First-principles data

## TaHfMoS6 (P3m1)
mBEEF results
remark: doubtful: it includes the strain energy of another functional's geometry
E_f: -1.0 eV per atom

## La3RuZn2 (P4/mmm), -1.6% biaxial strain in the (001) plane
MACE-MPA-0 (machine-learned potential) results
strain energy per atom: 1.731 meV per atom
average of the two in-plane principal stresses (tension taken as positive): -0.666 GPa

## trigonal CoBi2O6 (P-31m), +1.6% axial strain in the [0001] direction
HLE17 results
near-Fermi-level density of states (DOS, window half-width ≈ 0.2 eV): 0.172 states/eV per atom
spin polarization around the Fermi energy: -95.83 %
highest spin moment of any atom: 2.671 μB

## hexagonal AgNi2In (P63/mmc)
DFT (r2SCAN) results
average volume per atom: 15 Å^3/atom

## Ti2Ag (I4/mmm)
WC results
average volume per atom: 17 Å^3/atom

## SrAgAuAl3 (P63/mmc)
DFT (PBEsol) results
incompressibility: 83 GPa

## orthorhombic RuAl2 (Fddd), -3% biaxial strain in (001), no Poisson relaxation
N12-SX results
calculated bandgap: 0.6 eV
expt.: unstrained RuAl2 (Fddd): band gap 0.3 eV (polycrystal, 95% dense, Arrhenius fit of resistivity above 500 K)

## tetragonal MgZn5Y4Mn2 (I4mm)
AM05 results
near-Fermi-level density of states (DOS, window half-width ≈ 0.4 eV): 0.833 states/eV per atom
spin polarization around the Fermi energy: -19.08 %
highest spin moment of any atom: 3.479 μB

## tetragonal Li2InGaSe4 (I-4), at a pressure of 6 GPa
PBEsol+D3(BJ) results
average volume per atom: 21 Å^3/atom

## tetragonal Hg3ZnTe4 (I-42m)
DFT (r2SCAN) results
E_f: -0.3 eV per atom

## orthorhombic HfAl5 (Cmmm)
PET-MAD-S 1.6 (machine-learned potential) results
minimum optical phonon frequency ω_min at the Γ point (imaginary modes negative): 143.9 cm-1

## orthorhombic Rb4AuBr3 (Cmmm)
r²SCAN+D4 results
remark: doubtful
harmonic average of the effective mass of holes over crystal directions: 3.610 mₑ